When PuB6O12 [R-3, No. 148] is calculated with r2SCAN+rVV10, the shear modulus is 17 GPa and the Young's modulus is 40 GPa. When full-Heusler Ru2TaGa is calculated with r2SCAN, the shear modulus is 137 GPa and the Young's modulus is 350 GPa. We ran r2SCAN on Si2C3H6 [R-3c, No. 167] and found that its shear modulus is 38 GPa and its Young's modulus is 94 GPa. We ran r2SCAN+rVV10 on Ag4Nb5MoO15F5 [P1, No. 1] and found that its shear modulus is 33 GPa and its Young's modulus is 86 GPa. When AlB2-type CrB2 is calculated with r2SCAN, the shear modulus is 198 GPa and the Young's modulus is 461 GPa. In experiments on CrB2 (P6/mmm), the shear modulus is 175 GPa (single crystal, 300 K, rectangular parallelepiped resonance) and the Young's modulus is 540 GPa. We ran r2SCAN on ZrAg3 [I4/mmm, No. 139] and found that its shear modulus is 32 GPa and its Young's modulus is 89 GPa. When ZnSnN2 [Pmc2_1, No. 26] is calculated with r2SCAN, the shear modulus is 71 GPa and the Young's modulus is 184 GPa. When Ba3La2Sc5O13 [P4/mmm, No. 123] is calculated with r2SCAN, the shear modulus is 72 GPa and the Young's modulus is 184 GPa. When SnTe [Cmcm, No. 63] is calculated with r2SCAN+rVV10, the shear modulus is 19 GPa and the Young's modulus is 47 GPa. Measurements on SnTe (Fm-3m) find a shear modulus of 20.8 GPa (isotropic average of measured elastic constants) and a Young's modulus of 51.2 GPa (ultrasonic pulse echo). We ran r2SCAN on SrNi2Pt3 [P6/mmm, No. 191] and found that its shear modulus is 77 GPa and its Young's modulus is 197 GPa. We ran r2SCAN on CsNaCa2Re2O10 [P4/nmm, No. 129] and found that its shear modulus is 14 GPa and its Young's modulus is 37 GPa. We ran r2SCAN on HfTa2C3 [P6_3/mcm, No. 193] and found that its shear modulus is 193 GPa and its Young's modulus is 478 GPa.